cubic ScPb₂TaO₆ | DFT (PBEsol) | computed band gap 2.51 eV
Al₅NP₃As in Cm | PET-OMat-S (machine-learned potential) | lowest optical phonon at the zone centre (negative if imaginary) 84.84 cm⁻¹
GaBi₃Al₄O₁₂ in R3 | DFT (PBEsol) | volume 10.6 Å³ per atom
GeSiO₄ in P-3m1 | DFT (PBE) | mean electron mass 0.47 electron masses
GaAl₂PAs₂ in Cm, (001)-plane biaxial strain: -0.75% | DFT (r2SCAN) | hole mass (harmonic mean over directions) 0.262 m_e
cubic SrTiO3 in Pm-3m | DFT (r2SCAN) | volume 12.0 Å³ per atom [measured: volume = 11.91 Å³/atom (diffraction)]
alpha-quartz SiO2 in P3121 | DFT (PBE) | volume 13.4 Å³ per atom [measured: volume = 12.58 Å³/atom (diffraction)]
In6AsSb5 in Cm | PET-MAD-S 1.6 (machine-learned potential) | bulk modulus 45 GPa
BaTi₂Sb₂S in P4/mmm | DFT (r2SCAN) | density of states within about 0.2 eV of the Fermi level 0.549 states/eV per atom | spin polarisation near the Fermi level 46.11 % | largest spin moment on one atom 0.961 μB
Cd₄SSeTe₂ in Pm | RPBE | energy of formation -0.54 eV per atom
Cs₃BrI₂ in C2/m, under 1.5 GPa pressure | PBE0@PBE | computed band gap 5.71 eV
zinc-blende NbN in F-43m | revTPSS | density of states within about 0.2 eV of the Fermi level 0.708 states/eV per atom | mean Fermi velocity 3.596 10⁵ m/s | energy relative to the wurtzite structure 65.76 meV/atom
Na₂ZnBr₄ in Pnma | DFT (r2SCAN) | lattice constant a 14.45 Å | lattice constant b 8.470 Å | lattice constant c 6.739 Å | density 3.471 g/cm³ | mean distance to the nearest neighbour 2.560 Å | shortest distance from Na to its first shell of neighbours 2.920 Å [measured: a = 14.463, b = 8.53, c = 6.766 Å (diffraction, on the paper's own axes)]
Sc4Se3Te3 in Pm | DFT (PBEsol) | density 5.772 g/cm³ | mean distance to the nearest neighbour 2.792 Å | lattice constant a 10.89 Å | lattice constant b 3.840 Å | lattice constant c 11.00 Å | β of the conventional cell 90.41 °
PtPdCo₂Si₄ in Pm | DFT (PBE) | volume 13.4 Å³ per atom
cubic perovskite cesium magnesium fluoride, fixed RbMgF₃ cell | DFT (r2SCAN) (remark: doubtful) | hole mass (harmonic mean over directions) 1.119 m_e
Cs3KAg2Sb2 in Pm | DFT (PBE) | elastic Debye temperature 106.5 K
Mg₂₃Gd₆C in Fm-3m | PBE+U | lattice constant a 14.29 Å [measured: a = 14.32 Å (298 K, diffraction)]
Zn₃FeBr₈, sheet | DFT (r2SCAN) | net moment 0.33 μB per atom
MnPtGa in F-43m, fixed MnPtSb cell | DFT (PBEsol) | lowest optical phonon at the zone centre (negative if imaginary) 120.3 cm⁻¹
Ni₄SiGe₃ in Pm, uniaxially strained by +2% along [001] | PET-OMat-S (machine-learned potential) | energy relative to the unstrained cell 1.637 meV/atom | uniaxial stress, positive in tension 1.935 GPa
tin carbide in P6₃mc | GW (G0W0@PBEsol) | computed band gap 1.38 eV
SnO2 in P6222 | DFT (r2SCAN) | energy relative to the rutile structure 508.6 meV/atom
Zn₄TeSe₃ in P-43m | DFT (PBEsol) | volume 23.8 Å³ per atom
SiGe in R-3m, under uniaxial strain of +2% in the [11-20] direction, other dimensions fixed | PET-OMat-S (machine-learned potential) (remark: without LO-TO splitting) | top optical phonon 453 cm⁻¹ [measured: Si0.5Ge0.5 (diamond-type random alloy, Fd-3m): highest zone-centre phonon = 490 cm⁻¹ (film, 300 K, Raman scattering)]
calcium fluoride in Fm-3m, (111)-plane biaxial strain: +1% | DFT (r2SCAN) | lowest optical phonon at the zone centre (negative if imaginary) 247.8 cm⁻¹ | mean electronic relative permittivity 2.186 [measured: unstrained CaF2 (Fm-3m): electronic permittivity = 2.05]
YNiFeO₄ in P-1 | DFT (r2SCAN) | largest spin moment on one atom 4.010 μB
LiHNb2O6 in R3, at 3 GPa | DFT (PBEsol) | hole mass (harmonic mean over directions) 1.647 m_e
TaNb₅N₆ in Imm2, uniaxially strained by -2% along [001] | DFT (r2SCAN) | lattice constant a 2.971 Å | lattice constant b 17.31 Å | lattice constant c 5.009 Å | density 9.406 g/cm³ | mean distance to the nearest neighbour 2.208 Å | shortest distance from Ta to its first shell of neighbours 2.198 Å
RuMnO4 in Pmmm, -3% biaxial strain in the (001) plane, other dimensions held | DFT (PBEsol) | mean distance to the nearest neighbour 1.854 Å | shortest distance from Ru to its first shell of neighbours 1.876 Å | longest distance from Ru to its first shell of neighbours 1.919 Å
Ba₂LaTaO₆ in Pmm2, under 4 GPa pressure | DFT (PBEsol) | mean electronic relative permittivity 4.408 | long-wavelength refractive index (mean over directions) 2.100
CoAgSn₂ in P-3m1 | MACE-MPA-0 (machine-learned potential) (remark: without LO-TO splitting) | top optical phonon 193 cm⁻¹